formula  symmetry  system  functional  remark  result  experiment
Na5ReO6  C2/m  -  SevenNet-0 (machine-learned potential)  -  volume 12.5 Å³ per atom  volume = 10.83 Å³/atom (diffraction)
copper(I) oxide  Cmme  chlorine-on-oxygen substitution (Cl_O), under +2.4% of biaxial strain in the (110) plane, 1 in 8  LDA  doubtful: it includes the strain energy of another functional's geometry  substitution energy 2.93 eV  -
Cd3SSeTe  P3m1  phosphorus-on-tellurium substitution (P_Te), 1 in 4  SevenNet-0 (machine-learned potential)  -  substitution energy 1.03 eV  -
ordered Hf0.5Zr0.5O2  P21/m  (010) face, 3.6 Å film  PBEsol  -  surface energy 1.00 J/m²  -
RuIn3  P42/mnm  -  PBE  -  formation energy -0.14 eV per atom  -
ordered Sn0.2Si0.8C  Cm  boron-on-carbon substitution (B_C) (site 3 of 5), 1 in 15  LDA  doubtful: it includes the strain energy of another functional's geometry  substitution energy 1.27 eV  -
CoPd  P-6m2  (11-20) face, 7.9 Å film  PBEsol  -  mean distance to the nearest neighbour 2.420 Å; distance between the film's outermost nuclei 6.862 Å; shortest distance between two atoms 2.305 Å  -
PtSeTe  Cm  -  PBEsol  -  shortest distance between two atoms 2.540 Å  -
Mn3Ir  P63/mmc  (10-10) surface, 8.9 Å film  PBE  doubtful  surface energy 2.75 J/m²  -
SnGe3Si2N8  Pm  -  HSE06  -  computed widest gap near the Fermi level 3.727 eV; computed gap between filled and empty levels 3.727 eV  -
TiVFe2  P4/mmm  under +1% of biaxial strain in the (001) plane  PBE  -  density of states within about 0.4 eV of the Fermi level 0.909 states/eV per atom; spin polarisation near the Fermi level 43.80 %; largest spin moment on one atom 0.587 μB  -
Ge2N2O  Cmc21  (010) surface, 5.8 Å film  LDA  -  ionization potential 6.56 eV  -
ordered Sn0.5Si0.5O2  Cmmm  (010) face, 6.4 Å film  rigid-ion Morse (force field)  -  surface energy 1.79 J/m²  -
ScIn4GaN6  P3m1  tin-on-indium substitution (Sn_In) (site 2 of 4), 1 in 12  LDA  -  computed widest gap near the Fermi level 0.232 eV; computed gap between filled and empty levels 0.000 eV  -
MoSeS  C2/m  sheet, 2 layers  PET-OMat-S+D3(BJ) (machine-learned potential)  -  cleavage energy 0.54 J/m²  -
In5AlAs6  P3m1  cadmium-on-indium substitution (Cd_In) (site 1 of 5), 1 in 15  r2SCAN  doubtful: it includes the strain energy of another functional's geometry  substitution energy 1.00 eV  -